## PbSe3 [P21/m]
r2SCAN+rVV10 results
magnetization M: 0.00 Bohr magnetons per atom

## Mn3 O14 P2 Pb3 Te1 [P321]
r2SCAN+U results
cell volume per atom: 14.7 A^3/atom

## As2 Cu1 S6 V1 [P1]
r2SCAN+rVV10 results
E_form: -0.34 eV/atom

## Ir4 Sc3 Zn1 [P4/mmm]
DFT-r2SCAN results
E_form: -0.91 eV/atom

## Ag3 Au3 In1 [P6₃/m]
DFT-r2SCAN results
cell volume per atom: 17.9 A^3/atom

## caesium difluorophosphate [Pnma]
DFT-r2SCAN results
cell volume per atom: 19.1 A^3/atom
measured: volume 19.26 Å³/atom (diffraction)

## cadmium pyroantimonate [C2/m]
derived from DFT (r2SCAN) results
r²SCAN bandgap before the G₀W₀ correction: 1.64 eV

## Hf1 O8 Sr6 [Fm3̄m]
r2SCAN+rVV10 results
cell volume per atom: 17.1 A^3/atom

## Li1 Na3 S4 [P6̄m2]
derived from AFQMC on cohesion (with the RPA's size correction) results
electron correlation contribution to the cohesive energy: 1.20 eV/atom

## L10 TiGa
DFT-r2SCAN results
B0: 128 GPa

## BaMo2TeO9 [P21]
DFT-r2SCAN results
E_form: -2.17 eV/atom

## In7 Nd1 Pt2 [I4/mmm], (118) face
r2SCAN+rVV10 results
γ_surf: 1.14 J m⁻²

## lead zirconate titanate 50/50 [P4mm], (211) face
DFT-r2SCAN results
γ_surf: 0.96 J m⁻²

## B1 Li1 O4 Si1 [I4̄]
r2SCANh results
cell volume per atom: 9.3 A^3/atom
measured: volume 9.29 Å³/atom (diffraction)

## Al1 Ge2 La1 Li1 [I4̄m2]
derived from ABINIT (r2SCAN) and from the RPA on formation and cohesion (on r2SCAN's orbitals) results
formation energy difference (RPA − DFT): 0.036 eV/atom

## Pb7 Sn1 Te8 [Fm3̄m]
r2SCAN+rVV10 results
B0: 45 GPa

## Pt1 Rb2 Te2 [Immm]
r2SCAN+rVV10 results
energy release (−ΔE) on reactive uptake of O₂: 4.00 eV per molecule
first-step gravimetric O₂ capacity: 6.2 %

## Cr1 Li2 O3 [C2/c]
r2SCAN+U results
cell volume per atom: 9.9 A^3/atom

## H4 Hf1 Nb2 [I4₁/a]
DFT-PBEsol results
E_form: -0.37 eV/atom

## beta-silver vanadium trioxide [Cm]
DFT-r2SCAN results
E_form: -1.85 eV/atom

## SmRh2Ge2 [I4/mmm], (104) surface
DFT-r2SCAN results
γ_surf: 1.38 J m⁻²

## As2 Ca4 S1 [I4̄2d]
r2SCAN+rVV10 results
density: 3.35 g/cm^3
energy above the lowest-energy combination of other phases: 11 meV/atom
cohesive energy: 4.27 eV/atom

## yttrium orthoscandate [Pnma]
DFT-HSE06 results
calculated smallest direct gap: 6.37 eV
calculated band gap including spin-orbit coupling: 6.37 eV
density: 4.95 g/cm^3
energy above the lowest-energy combination of other phases: 30 meV/atom
measured: density 4.931 g/cm³ (perovskite, from unit-cell volume); YScO3 (phase not stated): band gap 5.8 eV (film, co-sputtered on Ge)

## Ca4 O11 Ti4 [P1], double counting: fixed, bands: pbesol, kelvin: 600
PBEsol+DMFT at 600 K with a fixed double counting results
minimum of the magnetic-ion character at the VBM and at the CBM (DMFT, 0 if gapless or if the gap is set by a wide band): 0.00 %

## Se2 Te1 [C2]
r2SCAN+rVV10 results
density: 5.48 g/cm^3
energy above the lowest-energy combination of other phases: -5 meV/atom
cohesive energy: 2.65 eV/atom

## Mn5V4O12 [C2/c]
r2SCAN+U results
density: 4.76 g/cm^3
energy above the lowest-energy combination of other phases: 10 meV/atom

## heterosite iron(III) phosphate, double counting: following, bands: pbesol, kelvin: 600
PBEsol+DMFT at 600 K, paramagnetic results
paramagnetic bandgap Eg calculated with DMFT: 4.9 eV
largest long-lived local moment along one axis in paramagnetic DMFT: 4.74 μB
largest single-axis instantaneous local moment from dynamical mean-field theory: 4.77 μB

## Ag1 Al1 S1 Se1 [Cc]
DFT-r2SCAN results
cell volume per atom: 22.8 A^3/atom

## Br2 Ni5 O12 Se4 [P1̄]
r2SCAN+U results
calculated smallest direct gap: 3.33 eV

## Al1 Fe3 Rh4 [P4/mmm]
DFT-r2SCAN results
E_form: -0.47 eV/atom

## O6 Ru1 Sr3 [P2₁/c], (001) face
DFT-r2SCAN results
γ_surf: 0.83 J m⁻²

## O1 Sn1 Ti3 [Cmcm]
DFT-r2SCAN results
B0: 146 GPa